Task: estimate the SevenNet-l3i5 (machine-learned potential) result for Y9Al3SO2 (P-3m1, #164).
Answer: volume 22.4 Å³/atom

Q: What does PBEsol give for InAl3SbAs3 (P1, #1)?
A: The volume is 25.6 Å³/atom.

Experiment gives Ni3Te2 (P21/m) a volume of 17.41 Å³/atom (diffraction).
Q: What does r2SCAN give for Ni3Te2 (Cmcm, #63)?
A: The volume is 16.3 Å³/atom.

Task: estimate the PET-MAD-S 1.6 (machine-learned potential) result for SnGe3Se4 (Pmmm).
Answer: volume 23.7 Å³/atom

Q: What does r2SCAN give for Pb2Y2ZnW2O12 (R-3, #148) (-0.5% biaxial strain parallel to (0001))?
A: The volume is 12.6 Å³/atom.

Q: What does r2SCAN give for KAuCdS2 (P2/c, #13)?
A: The volume is 26.2 Å³/atom.

Task: estimate the HISS result for TiInF6 (R-3m, #166).
Answer: volume 12.5 Å³/atom

As measured, PbSnO3 (Fd-3m) at ambient pressure has a volume of 15.39 Å³/atom (diffraction).
Q: What does r2SCAN give for PbSnO3 (I4/m) (at 5 GPa)?
A: The volume is 15.3 Å³/atom.

Task: estimate the SevenNet-l3i5+D3(BJ) (machine-learned potential) result for C6H6ClNO (P2_1, #4) (remark: doubtful: it relaxed to a cell whose proportions differ from the given one's by over 8%).
Answer: volume 10.0 Å³/atom

As measured, unstrained SiSe2 (Ibam) has a volume of 28.28 Å³/atom (diffraction).
Task: estimate the HSE06+D3 result for SiSe2 (P-3m1, #164) (uniaxial strain ε = -1% along [11-20]).
Answer: volume 21.5 Å³/atom

Task: estimate the PBEsol result for Sn2TaZrO6 (R3m, #160).
Answer: volume 13.8 Å³/atom

Task: estimate the PBEsol result for CsAgAu2Se2 (C2/m, #12) (-1.6% biaxial strain parallel to (001)).
Answer: volume 30.8 Å³/atom

Task: estimate the LDA result for HgPd2Ag (Fm-3m).
Answer: volume 15.8 Å³/atom

Q: What does HSE06+D3 give for CF2OS (P2_1/c, #14)?
A: The volume is 16.4 Å³/atom.

Task: estimate the PBEsol result for Cs6TeSO8F2 (F-43m, #216) (+3% biaxial strain parallel to (111)).
Answer: volume 25.0 Å³/atom

Task: estimate the PBEsol result for InGa2AlP4 (I-4, #82).
Answer: volume 21.4 Å³/atom

Task: estimate the vdW-DF-cx result for Ag2MgZrSeS3 (Pm, #6).
Answer: volume 21.3 Å³/atom

In the lab, CdTiO3 (Pna21) shows a volume of 11.03 Å³/atom (diffraction).
Task: estimate the MACE-MPA-0 (machine-learned potential) result for CdTiO3 (Pna21).
Answer: volume 11.5 Å³/atom

Q: What does PBEsol give for A15 V3Ga (ferromagnetic)?
A: The volume is 13.2 Å³/atom.

Q: What does LDA give for Ni2CuIn (Fm-3m, #225)?
A: The volume is 12.4 Å³/atom.

Task: estimate the r2SCAN result for indium β-alumina (InAl11O17) (-1% biaxial strain parallel to (10-10)).
Answer: volume 10.5 Å³/atom

Q: What does PBEsol give for Pt6Ni5Si (Cmmm, #65)?
A: The volume is 12.9 Å³/atom.

Task: estimate the PBEsol result for Ti3Mo5 (Cmmm).
Answer: volume 15.2 Å³/atom

Task: estimate the r2SCAN+D3(BJ) result for Ta2WVS8 (Imm2) (at 0.5 GPa).
Answer: volume 18.4 Å³/atom